{"formula": "Ta2VC3", "sg": "Immm", "xc": "PBEsol", "theoretical electronic band gap [eV]": 0.00}
{"formula": "Hf3N4", "sg": "Fd-3m", "xc": "vdW-DF-C09", "theoretical electronic band gap [eV]": 0.78, "expt.": "Hf3N4 (I-43d): band gap 2.05 eV (soft X-ray absorption and emission spectroscopy)"}
{"formula": "ordered GeS0.5Te0.5(010) surface", "sg": "Cm", "case": "slab thickness = 13.9 Å", "xc": "PBEsol", "remark": "doubtful: the k-points may have missed a band edge, or a crossing of bands", "theoretical electronic band gap [eV]": 0.64}
{"formula": "PtCu2Al2", "case": "(001) film, about 13 Å thick ({110} on the underlying tetragonal axes), with Ag for the outermost Cu", "xc": "r2SCAN", "theoretical electronic band gap [eV]": 0.00}
{"formula": "SnSe2(11-20) surface", "sg": "P6222", "case": "slab thickness = 10.0 Å", "xc": "PBE", "theoretical electronic band gap [eV]": 0.00, "expt.": "bulk SnSe2 (phase not stated): band gap 1.0 eV (single crystal, indirect, forbidden transitions, optical absorption)"}
{"formula": "HfNbW4Zr2Si8", "sg": "Pm", "xc": "LDA", "theoretical electronic band gap [eV]": 0.00}
{"formula": "Zn2Al3", "case": "(010) film, about 14 Å thick ({110} on the underlying cubic axes), with Ga for the outermost Al", "xc": "PBEsol+D3(BJ)", "theoretical electronic band gap [eV]": 0.00}
{"formula": "rhombohedral CrBr3", "case": "sheet, N = 2 layers", "xc": "rev-vdW-DF2", "theoretical electronic band gap [eV]": 1.42, "expt.": "bulk CrBr3 (R-3): optical gap 1.68 eV (4.2 K, optical absorption)"}
{"formula": "PbSnSSe(11-20) surface", "sg": "R3m", "case": "slab thickness = 4.3 Å", "xc": "HSE03", "theoretical electronic band gap [eV]": 1.79}
{"formula": "ordered Sn0.5Si0.5O2(010) surface", "sg": "Cmmm", "case": "slab thickness = 6.4 Å", "xc": "HSE06@PBE", "theoretical electronic band gap [eV]": 3.48}
{"formula": "diamond cubic Si", "sg": "Fd-3m", "xc": "rSCAN", "theoretical electronic band gap [eV]": 0.77, "expt.": "band gap 1.12 eV (adamantine, 300 K)"}
{"formula": "NiIn2", "sg": "I4/mcm", "xc": "LDA", "theoretical electronic band gap [eV]": 0.00}
{"formula": "Si3C(11-20) surface", "sg": "R3m", "case": "slab thickness = 6.6 Å", "xc": "WC", "theoretical electronic band gap [eV]": 0.00}
{"formula": "ordered Cd0.5Hg0.5Te(100) surface", "sg": "Pmn21", "case": "slab thickness = 4.6 Å", "xc": "HSEsol", "theoretical electronic band gap [eV]": 2.60}
{"formula": "YSc2AlN4", "sg": "P2/m", "xc": "GW (G0W0@PBEsol)", "theoretical electronic band gap [eV]": 1.05}
{"formula": "rutile-type ZrO2(001) surface", "sg": "P42/mnm", "case": "slab thickness = 8.1 Å", "xc": "HSE06", "theoretical electronic band gap [eV]": 4.60, "expt.": "bulk ZrO2 (phase not stated): band gap 5.6 eV (nominal reported gap)"}
{"formula": "Al6Sb5P", "sg": "Cm", "xc": "HSE03", "theoretical electronic band gap [eV]": 1.49}
{"formula": "CeO2(100) surface", "sg": "I41/amd", "case": "slab thickness = 6.4 Å", "xc": "revPBE+D3(BJ)", "theoretical electronic band gap [eV]": 1.36, "expt.": "bulk CeO2 (fluorite, Fm-3m): band gap 3.23 eV (diffuse reflectance)"}
{"formula": "CrReO6", "sg": "P21/m", "xc": "PBE", "theoretical electronic band gap [eV]": 0.00}
{"formula": "ordered Hf0.5Zr0.5SSe", "sg": "Cm", "case": "sheet, N = 2 layers", "xc": "PBE", "theoretical electronic band gap [eV]": 0.54}
{"formula": "Ag2SbPS6", "sg": "Cm", "xc": "HSE06@PBE", "theoretical electronic band gap [eV]": 1.66}
{"formula": "3R-GaSe", "xc": "LDA", "theoretical electronic band gap [eV]": 0.53, "expt.": "band gap 2.0 eV"}
{"formula": "Ca3NiTiO6", "sg": "R-3c", "xc": "PBEsol", "theoretical electronic band gap [eV]": 0.95}
{"formula": "wurtzite CdS", "sg": "P63mc", "case": "(11-20) surface, 10.5 Å film", "xc": "HSE06@PBE", "theoretical electronic band gap [eV]": 2.55, "expt.": "bulk CdS (P63mc): band gap 2.4 eV (bulk)"}
{"formula": "ordered Sc0.5In0.25Al0.25N", "sg": "Pmm2", "xc": "HSE03", "theoretical electronic band gap [eV]": 2.13}
{"formula": "B2 RuAl(110) surface", "sg": "Pm-3m", "case": "slab thickness = 6.3 Å", "xc": "revPBE", "theoretical electronic band gap [eV]": 0.00, "expt.": "bulk RuAl (Pm-3m): band gap 0 eV (metallic, no gap)"}
{"formula": "NaGaTe2", "sg": "I4/mcm", "xc": "HSE06@PBE", "theoretical electronic band gap [eV]": 0.66}
{"formula": "SnGeSe2", "sg": "P21/m", "case": "sheet, 2 layers", "xc": "HSE06@PBE", "theoretical electronic band gap [eV]": 1.08}
{"formula": "wurtzite ZnTe", "xc": "HSE06@PBE", "theoretical electronic band gap [eV]": 1.94, "expt.": "ZnTe (P63mc): band gap 2.3 eV (nanostructure, micro-photoluminescence of single nanowires at room temperature)"}
{"formula": "SiGe", "sg": "R3m", "case": "(11-20) surface, 13.9 Å film, hydrogen-capped", "xc": "HSE06@PBE", "theoretical electronic band gap [eV]": 1.39, "expt.": "Si0.5Ge0.5 (alloy, amorphous): optical gap 1.45 eV (film, hydrogenated a-Si,Ge:H, about 50 at.% Ge, glow discharge, Tauc plot)"}
{"formula": "C", "sg": "R-3m", "case": "sheet, 3 layers", "xc": "LDA", "theoretical electronic band gap [eV]": 0.00, "expt.": "C (graphene): band gap 0.5 eV (monolayer, film, epitaxial layer periodically bonded to SiC substrate, grown at 1360 C; not free-standing graphene, angle-resolved photoemission)"}
{"formula": "InS", "sg": "R3m", "xc": "PBE+D3(BJ)", "theoretical electronic band gap [eV]": 0.72, "expt.": "InS (Pnnm): band gap 1.9 eV (single crystal, 300 K, optical measurements)"}